compound, space group, system, method, remark, result, experimental value
Ga2BP3, "Imm2, no. 44", biaxially strained by +3% in the (001) plane, PBEsol, -, lowest optical phonon frequency at Γ (imaginary shown as negative) 106.9 cm^-1, -
Sn3S2Se, "P-3m1, no. 164", -, PBEsol, -, formation energy from the elements -0.5 eV per atom, -
B2 NiAl, Pm-3m, "+2% uniaxial strain along [111], other dimensions held", PET-OMAD-S (machine-learned potential), without LO-TO splitting, ω_max(Γ) 294 cm^-1, -
PbSrHf2O6, "Fm-3m, no. 225", -, LDA, -, electron band mass 0.36 m_e, -
lithium hexafluoroaurate, "R-3, no. 148", biaxially strained by -1.6% in the (0001) plane, PBEsol, -, lowest optical phonon frequency at Γ (imaginary shown as negative) 111.8 cm^-1, -
rhodium aluminide, "P3m1, no. 156", -, PBEsol, -, formation energy from the elements -0.4 eV per atom, "RhAl (Pm-3m): formation enthalpy -212.7 kJ/mol (powder, direct synthesis calorimetry)"
KBiO2, "R-3m, no. 166", at 7.5 GPa, PBEsol, doubtful, directionally averaged hole effective mass (harmonic mean) 2.037 m_e, -
Tl2CuInCl6, "P-3m1, no. 164", -, HSE06, -, calculated E_gap 2.9 eV, -
Nb4SeTe7, "Pm, no. 6", -, rVV10, -, atomic volume 28 Å³/atom, -
In4Se3S, P3m1, +0.75% biaxial strain in the (0001) plane, PBE+D3(BJ), -, electron band mass 0.08 m_e, -
antifluorite magnesium plumbide, -, "ε_[110] = +1%, uniaxial", PBEsol, without LO-TO splitting, ω_max(Γ) 206 cm^-1, -
SrCu2O2, I41/amd, -1.6% biaxial strain in the (001) plane, PBE, -, total energy per atom referenced to zero strain 2.378 meV per atom; average in-plane stress (σxx + σyy)/2 (tensile > 0) -1.442 GPa, -
Hf2Ta3NbC6, Cm, -, optB88-vdW, doubtful: it includes the strain energy of another functional's geometry, formation energy from the elements -0.9 eV per atom, -
Mo6PtAl, "P-4m2, no. 115", "ε_[100] = -1.5%, uniaxial", PBEsol, -, calculated E_gap 0.0 eV, -
Zn2AsF, "R3m, no. 160", at 10 GPa, PBEsol, -, unit-cell parameter a 4.129 Å; lattice parameter c 11.37 Å; mass per unit volume 6.666 g/cm³; avg. NN distance rNN 2.181 Å, -
Na2NiSi2O6, "Fdd2, no. 43", -, r2SCAN, -, maximum local spin moment 1.690 μ_B, -
CuAu-type copper indium telluride, -, -, LDA, -, mass per unit volume 6.327 g/cm³; avg. NN distance rNN 2.587 Å; unit-cell parameter a 4.320 Å; lattice parameter c 6.096 Å; shortest interatomic distance involving Cu 2.524 Å, CuInTe2 (I-42d): density 6.02 g/cm³ (298 K)
SiC3, Imm2, +2% uniaxial strain along [100], GLLB-SC, -, electron band mass 0.47 m_e, -
rock-salt SiC, Fm-3m, -, revTPSS, doubtful: it includes the strain energy of another functional's geometry, total-energy difference E − E_P3m1 630.7 meV per atom, -
Co5Cu3, P-6m2, -, EAM (force field), -, "elastic constant C44 47.17 GPa; ν_VRH 0.334; speed of sound (longitudinal, polycrystalline) 5.126 km s⁻¹; speed of sound (shear waves, polycrystal) 2.560 km s⁻¹; θD from the mean sound velocity 379.5 K", -
ZrTiN2, "R-3m, no. 166", biaxially strained by +3% in the (0001) plane, PBEsol, -, average DOS within approximately ±0.2 eV of the Fermi level 0.378 states/eV per atom; total energy per atom referenced to zero strain 26.42 meV per atom; average in-plane stress (σxx + σyy)/2 (tensile > 0) 13.07 GPa, -
cubic strontium zirconate, -, -, HSE06@PBE, -, calculated E_gap 5.2 eV, -
TlCuZrN2, P-4m2, on the lattice of TlCuTiN2, PBEsol, -, avg. NN distance rNN 2.209 Å; mean bond length between the Zr site and its 4 nearest neighbours 2.075 Å, -
NiAuIn, "P3m1, no. 156", -, PBEsol, -, average DOS within approximately ±0.4 eV of the Fermi level 0.490 states/eV per atom, -
Sc3AlB2N6, Cm, -, rev-vdW-DF2, -, formation energy from the elements -1.2 eV per atom, -
Ba2TiPbO6, "Fm-3m, no. 225", -, MACE-MPA-0+D3(BJ) (machine-learned potential), without LO-TO splitting, ω_max(Γ) 713 cm^-1, -
PbBi2Se4, -, "freestanding sheet, +2% in-plane uniaxial strain perpendicular to the shortest lattice vector", PBE, -, conduction band minimum below the vacuum level 5.1 eV, -
Zr3Ge3N8, R-3m, -, PBEsol, -, θD from the mean sound velocity 519.3 K, -
ScAl3O6, "R3, no. 146", constrained to the GaAl3O6 lattice, PBEsol, -, avg. NN distance rNN 1.861 Å; mean bond length between the Sc site and its 6 nearest neighbours 2.080 Å, -
silver, -, at 3 GPa, rSCAN, -, average DOS within approximately ±0.2 eV of the Fermi level 0.252 states/eV per atom; average Fermi velocity 14.86 10⁵ m/s, -
InGaP2, "Cm, no. 8", at 2 GPa, PBE+D3, -, calculated E_gap 1.2 eV, InGaP2 (phase not stated): band gap 1.83 eV (p-type)
Hf2Se3S3, -, freestanding sheet, PBE, doubtful, conduction band minimum below the vacuum level 5.3 eV, -